{"compound": "trigonal Rb₂PdC₂", "space_group": "P3̄m1", "system": "(0001) in-plane biaxial strain of +1.5%", "method": "AM05", "remark": "without LO-TO splitting", "highest optical phonon frequency at Γ [cm^-1]": 1814, "lab value": "unstrained Rb2PdC2 (P-3m1): highest zone-centre phonon = 1842 cm⁻¹ (powder, Raman)"}
{"compound": "rhombohedral Ru₄GeSi₃", "space_group": "R3", "method": "MACE-MPA-0 (machine-learned potential)", "bulk modulus [GPa]": 171}
{"compound": "rhombohedral SrNi₃VO₈", "space_group": "R3̄m", "method": "PBE+U", "mean atomic volume [Å^3/atom]": 13}
{"compound": "fluorite-type BaCl₂", "method": "SevenNet-0 (machine-learned potential)", "mean atomic volume [Å^3/atom]": 34, "lab value": "volume = 32.95 Å³/atom (diffraction)"}
{"compound": "hexagonal Sc₃Al", "space_group": "P6₃/mmc", "method": "DFT (LDA)", "remark": "doubtful: it includes the strain energy of another functional's geometry", "formation enthalpy [eV/atom]": -0.3}
{"compound": "monoclinic InGa₃AlAs₅", "space_group": "C2", "system": "C2 ordering, 50% unlike pairs", "method": "DFT-PBEsol", "electron effective mass m* [m0]": 0.03}
{"compound": "cubic SrTiO₃", "method": "DFT-r2SCAN", "electron effective mass m* [m0]": 0.60, "lab value": "electron mass = 1.8 mₑ (roughly, a density-of-states mass, at light doping, below 9 K, from the electronic specific heat, on Nb-doped single crystals)"}
{"compound": "cubic SnO₂", "space_group": "Pa3̄", "method": "DFT-PBEsol", "longitudinal wave velocity of the polycrystalline aggregate [km s⁻¹]": 6.866, "aggregate shear-wave velocity V_S [km s⁻¹]": 3.756, "Debye temperature from elastic wave velocities [K]": 557.8, "lab value": "SnO2 (P42/mnm): Debye temperature = 570 K; SnO2 (cassiterite, P42/mnm): transverse speed of sound = 3.4 km/s (mean value for mineral); SnO2 (rutile, P42/mnm): longitudinal speed of sound = 7.02 km/s"}